{"formula": "AgAlO₂", "sg": "R3̄m, #166", "xc": "HSE06@PBE", "computed smallest direct gap [eV]": 3.693}
{"formula": "Al2AsSb", "sg": "R3m", "case": "-1% biaxial strain in the (11-20) plane", "xc": "HSE06@PBE", "computed smallest direct gap [eV]": 0.943}
{"formula": "Ga₂Te₅", "sg": "I4/m, #87", "xc": "HSE", "computed smallest direct gap [eV]": 1.352, "measured": "Ga2Te5 (I4/m): smallest direct gap 1.36 eV (film, optical absorption corrected for scattering)"}
{"formula": "ordered W₀.₅Mo₀.₅SSe", "sg": "Pm, #6", "case": "+1.5% uniaxial deformation along [100]", "xc": "PBE+D3(BJ)", "computed smallest direct gap [eV]": 1.441, "measured": "W0.5Mo0.5SSe (alloy, P63/mmc): optical gap 1.74 eV (nanostructure, UV-Vis absorbance)"}
{"formula": "Rb₂PbGeO₄", "sg": "C2, #5", "xc": "PBE0@PBE", "computed smallest direct gap [eV]": 4.687}
{"formula": "GeSb2Se4", "case": "sheet", "xc": "revPBE", "remark": "doubtful: the gap is so narrow that the bands may be crossed or inverted", "computed smallest direct gap [eV]": 0.339}
{"formula": "AlBN₂", "sg": "C2/m, #12", "xc": "DFT-LDA", "computed smallest direct gap [eV]": 2.864}
{"formula": "SnCO₄", "sg": "C2, #5", "case": "at 7.5 gigapascals", "xc": "HSE", "computed smallest direct gap [eV]": 3.031}
{"formula": "CsCl-type CsBr", "sg": "Pm-3m", "case": "at 1 GPa", "xc": "GW (G₀W₀@PBE)", "computed smallest direct gap [eV]": 6.676, "measured": "CsBr (Pm-3m) at ambient pressure: band gap 7.5 eV (mean value)"}
{"formula": "cubic BaZrO3", "sg": "Pm-3m", "xc": "GW (G₀W₀@PBE)", "computed smallest direct gap [eV]": 4.855, "measured": "smallest direct gap 5.3 eV (cubic perovskite, Gamma-Gamma)"}
{"formula": "ordered Ge₀.₅Si₀.₅O₂", "sg": "Cmmm, #65", "case": "at 6 gigapascals", "xc": "GGA-PBE", "computed smallest direct gap [eV]": 3.004}
{"formula": "Ba2PbSnH8", "sg": "P4mm", "xc": "HSE06@PBE", "computed smallest direct gap [eV]": 0.594}
{"formula": "Bi₂InSbSe₆", "case": "2D form", "xc": "GGA-PBEsol", "computed smallest direct gap [eV]": 1.152}
{"formula": "BiVO₄", "sg": "P4/nbm, #125", "xc": "HSE", "computed smallest direct gap [eV]": 2.351}
{"formula": "ordered Hf₀.₅Zr₀.₅Cl₄", "sg": "P2, #3", "case": "at 4 gigapascals", "xc": "HSE", "computed smallest direct gap [eV]": 4.491}
{"formula": "ZnO", "sg": "P4/mmm", "case": "-3% biaxial strain in the (001) plane", "xc": "HSE", "computed smallest direct gap [eV]": 3.889, "measured": "unstrained ZnO (wurtzite, P63mc): band gap 3.44 eV (direct, low temperature)"}